First-principles data

[r²SCAN] N2 Ta1 W1 (P6̄): cell volume per atom = 11.2 Å^3/atom
[r²SCAN] diindium pentatelluride (I4/m), biaxial ε_∥ = -3%, (001) plane: cell volume per atom = 34.3 Å^3/atom; vs experiment: unstrained In2Te5 (C2/c): volume 35.19 Å³/atom (diffraction)
[LDA] Cd3S2Se (Imm2): cell volume per atom = 24.8 Å^3/atom
[r2SCAN+rVV10] As1 H1 Hg1 Si1 (P3m1): cell volume per atom = 22.5 Å^3/atom
[r2SCAN+SOC] In1 Na1 S1 Te1 (Cc): cell volume per atom = 31.8 Å^3/atom
[r2SCAN+SOC] Ge4 Hf1 V1 (C2/m): cell volume per atom = 16.3 Å^3/atom
[HSE] tantalum hemicarbide (R3̄m): cell volume per atom = 13.9 Å^3/atom; vs experiment: Ta2C (P-3m1): volume 13.77 Å³/atom (293 K, diffraction)
[GGA-PBEsol] Cs1 I6 La1 Li1 Na1 (R3): cell volume per atom = 41.3 Å^3/atom
[GGA-PBEsol] lanthanum diselenide (Immm), biaxial ε_∥ = +2.25%, (010) plane: cell volume per atom = 29.1 Å^3/atom
[HSE12s] Cd1 Hg4 Se1 Te4 (R3m), biaxial ε_∥ = +3%, (112̄0) plane: cell volume per atom = 35.3 Å^3/atom
[r²SCAN] As5 Ga2 In3 (Imm2): cell volume per atom = 26.1 Å^3/atom
[rVV10] Hf2 Se2 Ta1 Te6 Zr1 (P1): cell volume per atom = 29.3 Å^3/atom